Q: What does DFT-r2SCAN give for CuAl<sub>4</sub> intermetallic (Ccce) (on the lattice of PtAl4) (remark: doubtful: the k-mesh, or the interpolation on it, may be too coarse)?
A: The density of states within about 0.2 eV of the Fermi level is 0.286 states/eV per atom.

Q: What does DFT-PBEsol give for Sc2V2GeSi (P4mm) (+2% uniaxial strain along [100])?
A: The net magnetic moment is 0.09 μB per atom.

Task: estimate the DFT-PBE result for 15R-ZnS (R3m) (-3.6% uniaxial strain along [11-20]).
Answer: mean electron effective mass 0.17 electron masses
Experimentally, unstrained ZnS (phase not stated) has an electron mass of 0.28 m_e (at Γ).

Q: What does PBE0@PBE give for rhombohedral double perovskite TaBiBa<sub>2</sub>O<sub>6</sub> (+1% uniaxial strain along [0001])?
A: The theoretical smallest direct gap is 4.435 eV.
When TaBiBa2O6 (R-3) is measured, the band gap is 3.2 eV (film, 40 nm, optical absorption).

Task: estimate the DFT (LDA) result for In<sub>2</sub>GaAlN<sub>4</sub> (indium gallium aluminum nitride) (Pm) (+1% uniaxial strain along [010]).
Answer: theoretical smallest direct gap 0.644 eV

Task: estimate the DFT-r2SCAN result for HfSnS4 (Cmmm) (-1.6% biaxial strain in the (001) plane).
Answer: longest distance from S to its first shell of neighbours 2.606 Å and strain normal to the (001) plane 1.331 %

Q: What does PET-OMat-S (machine-learned potential) give for CoNiAl2 (Cmmm) (-0.5% biaxial strain in the (001) plane)?
A: The volume is 11.8 Å³ per atom.

Q: What does PET-OMAD-S (machine-learned potential) give for zirconium titanate (Cmmm) (-0.5% biaxial strain in the (001) plane)?
A: The energy relative to the unstrained cell is 0.648 meV/atom and the mean in-plane stress, positive in tension is -1.789 GPa.

Q: What does DFT-PBEsol give for B2 RuV (Pm-3m) (remark: without LO-TO splitting)?
A: The highest zone-center phonon frequency is 91 cm⁻¹.

Q: What does DFT-PBE give for PbSnCs<sub>2</sub>Cl<sub>3</sub>Br<sub>3</sub> (Pm) (at 3 GPa)?
A: The mean electron effective mass is 0.19 electron masses.

Task: estimate the DFT-PBE result for zinc monoxide.
Answer: theoretical band gap 0.69 eV
Measurements on it find a band gap of 3.37 eV (powder, 10 K, photoluminescence).

Q: What does SevenNet-l3i5 (machine-learned potential) give for CdMnTi<sub>2</sub>O<sub>6</sub> (cadmium manganese titanium oxide) (R-3) (R-3 order with 100% unlike pairs)?
A: The shear modulus (Hill average) is 48.50 GPa, the Young's modulus (Hill average) is 131.3 GPa, the highest zone-centre vibration of the computed cell is 704.4 cm⁻¹, the energy relative to the R3 order is 1.994 meV/atom, the Poisson's ratio (Hill average) is 0.353 and the longitudinal speed of sound in a polycrystal is 6.488 km/s.

Task: estimate the rSCAN result for Sr<sub>2</sub>ZrHfO<sub>6</sub> (strontium zirconium hafnium oxide) (Pmm2).
Answer: mean electron effective mass 0.60 electron masses

Q: What does PBE+D3 give for Sn<sub>5</sub>C<sub>3</sub> (tin carbide) (P-43m)?
A: The density of states within about 0.2 eV of the Fermi level is 0.243 states/eV per atom.

Q: What does HSE06@PBE give for MgGeNP (P3m1) (+2% uniaxial strain along [11-20])?
A: The theoretical smallest direct gap is 2.724 eV.

Task: estimate the DFT-PBEsol result for SnTiSrPbO<sub>6</sub> (P4/mmm).
Answer: density 7.274 g/cm³, mean distance to the nearest neighbour 2.139 Å, lattice constant a 3.997 Å, lattice constant c 15.93 Å and mean distance from the Ti site to its 6 nearest neighbours 1.973 Å